Simulation summary

Formula; Space group; Case; Theory; Remark; Result; measured
marcasite-type RuSb₂; Pnnm, orthorhombic; -; r²SCAN; -; "longitudinal elastic wave velocity 5.26 km s⁻¹; transverse sound speed cT 3.16 km s⁻¹"; -
spinel HgCr₂S₄; -; -; r2SCAN0; -; formation energy from the elements -0.98 eV per atom; -
Mg₇Si₄O₁₄(OH)₂; C2, monoclinic; -; r2SCAN+D4; -; "lattice constant a 10.162 angstrom; length of lattice vector b 11.568 angstrom; lattice constant c 5.654 angstrom; lattice parameter β 126.41 deg"; -
Rb₄Ge(P₂S₆)₂; C2/c, monoclinic; -; LAK; -; mean atomic volume 27.9 Å3/atom; volume = 27.35 Å³/atom (293 K, diffraction)
MnPSe₃; R3̄, rhombohedral; -; rVV10; -; "lattice constant a 6.434 angstrom; lattice constant c 19.901 angstrom"; a = 6.38 Å
In; I4/mmm, tetragonal; -; vdW-DF-cx; -; "lattice constant a 3.199 angstrom; lattice constant c 5.045 angstrom"; a = 3.253, c = 4.946 Å (tetragonal)
chalcopyrite ZnGeP2; I-42d; -; B3LYP; -; highest Γ-point phonon frequency including LO-TO splitting 389 cm⁻¹; -
sursassite Mn₂Al₃Si₃O₁₁(OH)₃; -; -; PBE; in its own antiferromagnetic order; net magnetization 0.00 μB/atom; -
Heusler Ru₂VSi; -; -; r2SCAN+rVV10; -; calculated energy band gap 0.00 eV; -
Na₂Ti₂Sb₂O; I4/mmm, tetragonal; -; revPBE; -; "longitudinal elastic wave velocity 4.29 km s⁻¹; transverse sound speed cT 2.43 km s⁻¹; TD 285 K"; Debye temperature = 209 K (calorimetric, low-temperature heat capacity fit)
TbB₄; P4/mbm, tetragonal; -; optB88-vdW; -; formation energy from the elements -0.63 eV per atom; -
Ba5Nb4O15; P-3m1; -; HSE06; -; calculated energy band gap 4.26 eV; band gap = 3.78 eV (powder, diffuse reflectance)
rock-salt NbC; Fm-3m; -; revTPSS; the same as without the splitting, since it is a metal in revTPSS; highest Γ-point phonon frequency including LO-TO splitting 547 cm⁻¹; -
Fe₂B₂O₅; P1̄, triclinic; -; PBE+D3; D3 may have made this false; Fe spin moment 3.36 μB; -
dioptase (CuSiO₃·H₂O); -; -; HSEsol; -; compression modulus 103 GPa; -
strontium hexaferrite (SrFe₁₂O₁₉); -; -; RPBE; the highest polar mode's; TO phonon frequency at Γ 574 cm⁻¹; -
niter (KNO₃); -; -; RPBE; -; formation energy from the elements -0.90 eV per atom; formation enthalpy = -117.76 kcal/mol, or -1.0213 eV/atom (niter, 298 K)
Cs₃Nb₂AsSe₁₁; Cc, monoclinic; -; SCAN; -; mean atomic volume 32.5 Å3/atom; volume = 31.08 Å³/atom (diffraction)
GaCl₃; C2/m, monoclinic; structure from r2SCAN with the rVV10 vdW correction; RPA; -; E_coh 2.85 eV per atom; GaCl3 (phase not stated): cohesive energy = 2.97 eV per atom (heats of formation)
monoclinic PbCrO₄; -; -; optB86b-vdW; -; "elastic stiffness constant C33 78.5 GPa; elastic stiffness constant C44 25.5 GPa; elastic stiffness constant C66 17.2 GPa"; -
D023 HfAl3; I4/mmm; -; optB86b-vdW; -; "lattice constant a 3.985 angstrom; lattice constant c 17.129 angstrom"; a = 3.99, c = 17.15 Å (X-ray diffraction)
SeO2; P42/mbc; -; AM05; -; mean atomic volume 15.8 Å3/atom; volume = 14.65 Å³/atom (173 K, diffraction)
scheelite LiYF₄; -; -; PBEsol; -; mean atomic volume 11.8 Å3/atom; volume = 11.93 Å³/atom (diffraction)
spinel Tm₂CdS₄; -; -; LDA; -; formation energy from the elements -1.73 eV per atom; -